First-principles data

formula, space group, case, method, V/N [Å³ per atom], experiment
orthorhombic calcium zinc oxide CaZn3O4, Amm2, -1% (010) biaxial strain, rigid-ion Morse (force field), 13.6, -
orthorhombic ordered Sn0.5Ge0.25Si0.25, Pmm2, -, GGA-PBE, 28.8, -
cubic tin disulfide, Fd-3m, -, r2SCAN+D3(BJ), 23.1, -
rock-salt AgCl, Fm-3m, +1.5% uniaxial strain along [110], MACE-MPA-0+D3(BJ) (machine-learned potential), 21.1, unstrained AgCl (Fm-3m): volume = 21.33 Å³/atom (diffraction)
rhombohedral BiClLiSb, R3m, external pressure of 1 GPa, DFT-LDA, 29.0, -
rhombohedral AuC2N2Na, R-3, -0.5% (0001) biaxial strain, r2SCAN meta-GGA, 17.1, -
TaVO5, I4mm, -, GGA-PBEsol, 17.0, TaVO5 (Pnma): volume = 16.19 Å³/atom (diffraction)
TiSiC2, R3m, -0.75% biaxial strain in the (0001) plane, GGA-PBEsol, 11.5, -